Computed values

## SnHg₂STe₂ [C2/m]
MS0 results
density of electronic states g(E) within roughly 0.4 eV on either side of the Fermi level: 0.311 states/eV per atom

## Ni₆CoSi₇ [P4/mmm]
PET-OMat-S (machine-learned potential) results
average volume per atom: 11.2 Å^3/atom

## Hf₆VCrMn₈ [I4/mmm]
DFT (PBEsol) results
remark: doubtful
average volume per atom: 14.2 Å^3/atom

## MgLa2Co2 [Cmmm], +2.4% uniaxial strain along [001]
DFT (PBEsol) results
lattice parameter a: 3.932 Å
b lattice parameter: 14.12 Å
unit cell dimension c: 4.136 Å
mass density: 6.075 g/cm^3
⟨d_NN⟩: 2.666 Å
minimum first-shell coordination distance d_min of Mg: 3.011 Å

## EuPd₃B [Pm3̄m]
DFT (PBEsol) results
average volume per atom: 15.8 Å^3/atom
measured: volume 14.78 Å³/atom (diffraction)

## FeTeCl₇ [P1]
r2SCAN+D3(BJ) results
lattice parameter a: 6.442 Å
b lattice parameter: 8.279 Å
unit cell dimension c: 9.807 Å
mass density: 2.836 g/cm^3
⟨d_NN⟩: 2.246 Å
minimum first-shell coordination distance d_min of Cl: 2.138 Å
measured: a = 6.539, b = 8.388, c = 9.966 Å (X-ray diffraction, on the paper's own axes)

## Ba₂Mg₃Sb₂O₂ [I4/mmm]
rMS-RPBEl results
calculated E_g^dir: 1.166 eV

## TaCo₆Cu [P4/mmm], +3% axial strain in the [001] direction
rMS-RPBEl results
total magnetic moment per atom: 0.94 μB per atom

## MgMnSTe [P4/mmm]
HSE06 hybrid DFT results
remark: not the ground state
total magnetic moment per atom: 1.24 μB per atom

## Y₄Zn₃In [R3̄m], -1% equibiaxial strain in (112̄0)
r2SCAN meta-GGA results
calculated band gap: 0.00 eV

## monoclinic Ga₂S₃ [Cc], shear strain of +2.25% between the [001] and [010] directions
r2SCAN meta-GGA results
conduction-band effective mass: 0.28 m_e

## ZrPt₂Se₆ [P3̄1m]
r2SCAN+D3(BJ) results
average volume per atom: 23.9 Å^3/atom

## SrHfSb₂ [R3̄m]
MACE-MPA-0 (machine-learned potential) results
bulk modulus: 52 GPa

## In₂CuSn [Fm3̄m], P = 4 GPa
DFT-LDA results
density of electronic states g(E) within roughly 0.2 eV on either side of the Fermi level: 0.522 states/eV per atom

## Ba2ZrHfO6 [P4/mmm]
MACE-MPA-0 (machine-learned potential) results
average volume per atom: 15.1 Å^3/atom

## Fe2OTeCl2 [Pmmn], at 1 GPa
rVV10 results
total magnetic moment per atom: 1.09 μB per atom

## GdCuAl4Ge2 [R-3m]
DFT (PBEsol) results
mass density: 5.276 g/cm^3
⟨d_NN⟩: 2.541 Å
lattice parameter a: 4.119 Å
unit cell dimension c: 30.46 Å
avg. NN distance at the Cu site (8 neighbors): 2.472 Å

## CSe₂ [C2/c]
r2SCAN+D3(BJ) results
mass density: 3.188 g/cm^3
⟨d_NN⟩: 1.692 Å
lattice parameter a: 8.470 Å
b lattice parameter: 8.273 Å
unit cell dimension c: 6.055 Å
cell angle beta (conventional cell): 123.4 degrees

## orthorhombic KCNS, +3% axial strain in the [100] direction
HSE06@PBE results
calculated E_g^dir: 5.304 eV

## Ba₂OsN₂ [I4/mmm]
HSE06 hybrid DFT results
remark: doubtful
directionally averaged hole effective mass (harmonic mean): 0.896 m_e

## In₅Ga₃Bi₈ [C2/m]
r2SCAN meta-GGA results
average volume per atom: 28.9 Å^3/atom

## Ga₂Al₃O₈ [C2/m]
MACE-MPA-0 (machine-learned potential) results
bulk modulus: 157 GPa

## Sn₃Zn₃Se₅Te [P3m1]
TASK results
calculated E_g^dir: 1.246 eV

## K₂NaFeBr₆ [Fm3̄m]
HSE06 hybrid DFT results
remark: not the ground state
calculated band gap: 2.18 eV

## beta-SnSe [Cmcm]
r2SCAN+rVV10 results
distance from selenium to the furthest atom in its first coordination sphere: 3.008 Å

## Y3Co2In3 [P-62m]
SevenNet-l3i5 (machine-learned potential) results
bulk modulus: 69 GPa

## AgCuHgGeSe₄ [Ama2], +1.2% axial strain in the [100] direction
DFT (PBEsol) results
density of electronic states g(E) within roughly 0.4 eV on either side of the Fermi level: 0.404 states/eV per atom
strain energy E_s: 0.439 meV per atom
σ_uniaxial (tensile > 0): 0.543 GPa

## Pd₆Ga [R3̄]
DFT (PBEsol) results
remark: doubtful: the cell is unstable against strain in DFT
elastic modulus C11: 289.6 GPa
elastic modulus C12: 169.4 GPa
elastic modulus C13: 122.1 GPa
elastic modulus C33: 283.6 GPa
elastic modulus C44: 20.40 GPa

## Zr₂Ga₃ [Cmcm]
SevenNet-0 (machine-learned potential) results
E_f: -0.53 eV per atom

## LaPt [P6₃/mmc]
rev-vdW-DF2 results
density of electronic states g(E) within roughly 0.2 eV on either side of the Fermi level: 0.546 states/eV per atom
avg. Fermi velocity v_F: 5.664 10⁵ m/s

## Pd₄Tl₃ [R3̄]
PET-OMAD-S (machine-learned potential) results
average volume per atom: 18.1 Å^3/atom

## CoPt6Sn [P4/mmm], +1% biaxial strain in the (001) plane
DFT (PBEsol) results
lattice parameter a: 3.957 Å
unit cell dimension c: 7.773 Å
mass density: 18.40 g/cm^3
⟨d_NN⟩: 2.727 Å
minimum first-shell coordination distance d_min of Co: 2.704 Å
distance from cobalt to the furthest atom in its first coordination sphere: 2.798 Å